Calculated properties

With GW (G0W0 from r²SCAN), we obtain for Sb2SSeTe (P2_1/m) a theoretical bandgap of 0.4 eV.
With MACE-MPA-0 (machine-learned potential), we obtain for Al3RhIr2 (Cmmm) (-1% biaxial strain in the (001) plane) (remark: without LO-TO splitting) a top zone-centre optical mode of 340 1/cm.
With PET-OMat-S (machine-learned potential), we obtain for CuAl2-type NiTa2 (I4/mcm) a lowest ω_opt(Γ) (< 0 if imaginary) of 95.95 1/cm.
With DFT-r2SCAN, we obtain for SnLa2Se4 (C2/m) (remark: without LO-TO splitting) a top zone-centre optical mode of 171 1/cm.
Calculations on IrPt3Rh4 (R-3m) (at 1.5 GPa) with DFT-r2SCAN yield an a-axis length of 5.450 Å, a lattice constant c of 13.33 Å, a D_calc of 17.27 g/cm^3, a ⟨d_NN⟩ of 2.723 Å, a distance from rhodium to the closest atom in its first coordination shell of 2.723 Å and a first-shell Rh bond distance (max.) of 2.725 Å.
Calculations on Cd3S2Se (C2/c) with DFT-r2SCAN yield a mean distance d_avg of the 6 nearest atoms from the Cd site of 2.767 Å.
With DFT-r2SCAN, we obtain for ZrRhBi (F-43m) a theoretical bandgap of 1.1 eV.
With DFT-HSE06, we obtain for CdMgCs2AsP (I2_12_12_1) a formation enthalpy of -0.6 eV/atom.
Calculations on CuBC4N4 (P-43m) (-4.5% uniaxial strain along [001]) with evGW0@PBEsol yield a theoretical bandgap of 5.7 eV.
Experimentally, AuSc (Pm-3m) has a volume of 19.14 Å³/atom (diffraction). Calculations on AuSc (P4/nmm) with DFT-r2SCAN yield an atomic volume of 20 Å³ per atom.
With r²SCAN+rVV10, we obtain for Ga2MnS2Se2 (P1) a net spin moment of 0.7 μB/atom.
Calculations on Al4CN2O (I-42m) (at 6 GPa) with PET-OMAD-S (machine-learned potential) yield an atomic volume of 11 Å³ per atom.
Calculations on CuCd2Ti6 (Fmmm) (+0.75% uniaxial strain along [010]) with HISS yield a theoretical bandgap of 0.0 eV.
With OFR2, we obtain for HfTiMnAu (P4mm) an atomic volume of 16 Å³ per atom.
With RS-DDH, we obtain for ZnO2 (Pa-3) (+1% biaxial strain in the (001) plane) a theoretical smallest valence-to-conduction band gap at the same k-point of 5.496 eV.
Calculations on Y2Ag (P4/mmm) with MS-B86bl yield an atomic volume of 27 Å³ per atom.